DFT results

scandium nitride (P6<sub>3</sub>mc, No. 186), on the lattice of InN; PET-MAD-S 1.6 (machine-learned potential); elastic constant C44: 54.87 GPa; Poisson's ratio (Hill average): 0.290; longitudinal speed of sound in a polycrystal: 7.199 km/s; transverse speed of sound in a polycrystal: 3.918 km/s; elastic Debye temperature: 521.3 K [measured: unstrained ScN (Fm-3m): Debye temperature = 721 K]
MgCdAsCl (P3m1, No. 156); PET-OMat-S (machine-learned potential); elastic constant C44: 11.72 GPa; Poisson's ratio (Hill average): 0.347; longitudinal speed of sound in a polycrystal: 3.487 km/s; transverse speed of sound in a polycrystal: 1.687 km/s; elastic Debye temperature: 183.2 K
Zr<sub>4</sub>AlGe (P-6m2, No. 187); PET-OMAD-S (machine-learned potential); elastic constant C44: 52.96 GPa; Poisson's ratio (Hill average): 0.279; longitudinal speed of sound in a polycrystal: 5.218 km/s; transverse speed of sound in a polycrystal: 2.889 km/s; elastic Debye temperature: 356.7 K
In<sub>2</sub>GaAs<sub>3</sub> (P3m1, No. 156); DFT (PBE); elastic constant C44: 25.19 GPa; Poisson's ratio (Hill average): 0.268; Vickers hardness (empirical estimate): 4.243 GPa; longitudinal speed of sound in a polycrystal: 4.114 km/s; transverse speed of sound in a polycrystal: 2.316 km/s; elastic Debye temperature: 253.6 K
ordered InTe<sub>0.5</sub>Se<sub>0.5</sub> (R3m, No. 160); PBE+D3(BJ); elastic constant C44: 11.85 GPa
Na<sub>2</sub>CaNI (P4/mmm, No. 123); PET-OMat-S (machine-learned potential); elastic constant C44: 28.13 GPa; Poisson's ratio (Hill average): 0.192; longitudinal speed of sound in a polycrystal: 4.503 km/s; transverse speed of sound in a polycrystal: 2.781 km/s; elastic Debye temperature: 319.4 K
K<sub>2</sub>CdZnAs<sub>2</sub> (P-6m2, No. 187); DFT (PBEsol); elastic constant C44: 13.47 GPa
ordered InP<sub>0.2</sub>Sb<sub>0.8</sub> (R3m, No. 160); PET-OMAD-S (machine-learned potential); elastic constant C44: 17.99 GPa; Poisson's ratio (Hill average): 0.300; Vickers hardness (empirical estimate): 3.073 GPa; longitudinal speed of sound in a polycrystal: 3.580 km/s; transverse speed of sound in a polycrystal: 1.914 km/s; elastic Debye temperature: 199.1 K
Li2PbPAs (P4mm); PET-OMAD-S (machine-learned potential); elastic constant C44: 6.17 GPa
ordered In<sub>0.5</sub>Ga<sub>0.5</sub>Se (P6<sub>3</sub>mc, No. 186); PET-OMAD-S+D3(BJ) (machine-learned potential); elastic constant C44: 8.54 GPa
Sn<sub>3</sub>Ge<sub>2</sub>Si (P3m1, No. 156); DFT-LDA; elastic constant C44: 35.20 GPa
wurtzite GaSb (P63mc); DFT (PBE) (remark: doubtful); elastic constant C44: 22.63 GPa; Poisson's ratio (Hill average): 0.236; Vickers hardness (empirical estimate): 3.902 GPa; longitudinal speed of sound in a polycrystal: 3.747 km/s; transverse speed of sound in a polycrystal: 2.203 km/s; elastic Debye temperature: 234.3 K [measured: GaSb (F-43m): microindentation hardness = 4.48 GPa, longitudinal speed of sound = 4.3 km/s, transverse speed of sound = 2.52 km/s; GaSb (zincblende, F-43m): Poisson's ratio = 0.31, Debye temperature = 269 K (calorimetric, low-temperature limit)]
Al<sub>2</sub>NP (P-4m2, No. 115); DFT (PBEsol); elastic constant C44: 80.26 GPa
Hg<sub>4</sub>SSe<sub>2</sub>Te (P3m1, No. 156); Stillinger-Weber (force field); elastic constant C44: 16.47 GPa; Poisson's ratio (Hill average): 0.348; longitudinal speed of sound in a polycrystal: 3.013 km/s; transverse speed of sound in a polycrystal: 1.455 km/s; elastic Debye temperature: 159.2 K
cobalt aluminide (Pm-3m, No. 221), on the lattice of RhAl; DFT (PBE); elastic constant C44: 83.66 GPa; largest spin moment on one atom: 0.084 μB; Poisson's ratio (Hill average): 0.210; longitudinal speed of sound in a polycrystal: 5.569 km/s; transverse speed of sound in a polycrystal: 3.373 km/s; elastic Debye temperature: 466.0 K [measured: unstrained CoAl (Pm-3m): Debye temperature = 630 K (calorimetric, adiabatic low-temperature calorimetry)]
CsY<sub>2</sub>CAs (P4mm, No. 99); PET-OMat-S (machine-learned potential); elastic constant C44: 5.26 GPa; Poisson's ratio (Hill average): 0.272
ordered In<sub>0.5</sub>Ga<sub>0.5</sub>S (P3m1, No. 156); PET-OMat-S+D3(BJ) (machine-learned potential); elastic constant C44: 11.06 GPa; Poisson's ratio (Hill average): 0.247
HfWO<sub>4</sub> (I-4m2, No. 119); PET-OMat-S (machine-learned potential) (remark: doubtful: it relaxed to a cell whose proportions differ from the given one's by over 8%); elastic constant C44: 11.72 GPa; Poisson's ratio (Hill average): 0.411
CsCl-type CaHg (Pm-3m); DFT (PBEsol); elastic constant C44: 31.76 GPa; Poisson's ratio (Hill average): 0.267; longitudinal speed of sound in a polycrystal: 3.078 km/s; transverse speed of sound in a polycrystal: 1.735 km/s; elastic Debye temperature: 194.1 K
Ca<sub>2</sub>AlTaO<sub>6</sub> (P4/mmm, No. 123); MACE-MPA-0 (machine-learned potential); elastic constant C44: 78.56 GPa
LiSbTi2S6 (R3); SevenNet-l3i5 (machine-learned potential); elastic constant C44: 13.84 GPa; Poisson's ratio (Hill average): 0.337; longitudinal speed of sound in a polycrystal: 4.627 km/s; transverse speed of sound in a polycrystal: 2.295 km/s; elastic Debye temperature: 282.3 K
BiSb<sub>3</sub>S<sub>6</sub> (R3m, No. 160); DFT-LDA; elastic constant C44: 35.72 GPa
Nb<sub>2</sub>RuCo<sub>3</sub> (P6<sub>3</sub>/mmc, No. 194); PET-OMat-S (machine-learned potential); elastic constant C44: 69.70 GPa; Poisson's ratio (Hill average): 0.325; longitudinal speed of sound in a polycrystal: 5.901 km/s; transverse speed of sound in a polycrystal: 3.003 km/s; elastic Debye temperature: 422.0 K
Mg<sub>6</sub>S<sub>5</sub>Te (P3m1, No. 156); PET-OMat-S (machine-learned potential); elastic constant C44: 16.04 GPa
HfCo<sub>4</sub>Al<sub>8</sub> (I4/mmm, No. 139); MACE-MPA-0 (machine-learned potential); elastic constant C44: 59.62 GPa
Hf<sub>2</sub>Zr<sub>3</sub>NbN<sub>6</sub> (P3m1, No. 156); PET-OMAD-S (machine-learned potential); elastic constant C44: 134.5 GPa; Poisson's ratio (Hill average): 0.254; longitudinal speed of sound in a polycrystal: 6.668 km/s; transverse speed of sound in a polycrystal: 3.829 km/s; elastic Debye temperature: 563.2 K
Ta<sub>3</sub>HfC<sub>2</sub> (P6<sub>3</sub>/mmc, No. 194); MACE-MPA-0 (machine-learned potential); elastic constant C44: 34.83 GPa; Poisson's ratio (Hill average): 0.392; longitudinal speed of sound in a polycrystal: 4.761 km/s; transverse speed of sound in a polycrystal: 2.007 km/s; elastic Debye temperature: 278.6 K
CsCl-type nickel monoaluminide; rev-vdW-DF2; elastic constant C44: 118.9 GPa; Poisson's ratio (Hill average): 0.306; longitudinal speed of sound in a polycrystal: 6.617 km/s; transverse speed of sound in a polycrystal: 3.500 km/s; elastic Debye temperature: 509.9 K [measured: C44 = 112.1 GPa (single crystal), Poisson's ratio = 0.313 (298 K)]
La<sub>2</sub>CuS<sub>4</sub> (I4/mmm, No. 139); SevenNet-0 (machine-learned potential); elastic constant C44: 22.31 GPa; Poisson's ratio (Hill average): 0.363; longitudinal speed of sound in a polycrystal: 4.897 km/s; transverse speed of sound in a polycrystal: 2.273 km/s; elastic Debye temperature: 272.6 K
Ni<sub>3</sub>AuInBi (P3m1, No. 156); PET-OMat-S (machine-learned potential); elastic constant C44: 19.01 GPa; Poisson's ratio (Hill average): 0.404; longitudinal speed of sound in a polycrystal: 3.499 km/s; transverse speed of sound in a polycrystal: 1.402 km/s; elastic Debye temperature: 187.5 K
ordered CuGa<sub>0.25</sub>Al<sub>1.75</sub> (R3m, No. 160); MACE-MPA-0 (machine-learned potential); elastic constant C44: 44.71 GPa
CaMgGe (F-43m); PBE+D3; elastic constant C44: 22.51 GPa; Poisson's ratio (Hill average): 0.214; longitudinal speed of sound in a polycrystal: 5.096 km/s; transverse speed of sound in a polycrystal: 3.073 km/s; elastic Debye temperature: 343.6 K